Y2GeO5 (Cmc21, No. 36), +1% biaxial strain in the (001) plane; r2SCAN meta-GGA; volume 14 Å³/atom; vs lab value: unstrained Y2GeO5 (C2/c): volume = 14.09 Å³/atom (300 K, diffraction)